First-principles data

When Hg3 Sb1 in Pmmm is calculated with DFT-PBEsol, the formation energy per atom is 0.03 eV/atom.
We ran DFT-PBEsol on iron triantimonide skutterudite (on the lattice of RhSb3) and found that its mean NN distance is 2.567 Å and its mean distance between the iron site and the 6 closest atoms is 2.567 Å.
We ran DFT-PBE on RuNiBi2 in P-3m1 and found that its electronic DOS in a window of about ±0.2 eV centered on the Fermi energy is 0.711 states/eV per atom and its Fermi velocity averaged over the Fermi surface is 4.901 10⁵ m/s.
When rock salt lithium hydride (+3% uniaxial strain along [110]) is calculated with DFT (r2SCAN), the mean atomic volume is 8.2 Å^3/atom. Experimentally, unstrained LiH (Fm-3m) has a volume of 8.45 Å³/atom (diffraction).
When YSc2AlN4 in Pm is calculated with PET-OMAD-S (machine-learned potential) (remark: without LO-TO splitting), the highest Γ-point phonon frequency is 672 1/cm.
We ran DFT (r2SCAN) on Cr1 F10 Rb2 V1 in Pmc21 and found that its magnetic moment is 0.00 μ_B/atom.
When O6 Pb2 Sn1 Ti1 in Pmm2 is calculated with DFT-PBEsol, the m_e* is 0.62 m_0.
We ran DFT-PBE on Ge1 Pd6 Si2 in P-6 (+1% uniaxial strain along [0001]) (remark: doubtful: the k-mesh, or the interpolation on it, may be too coarse) and found that its electronic DOS in a window of about ±0.2 eV centered on the Fermi energy is 0.222 states/eV per atom.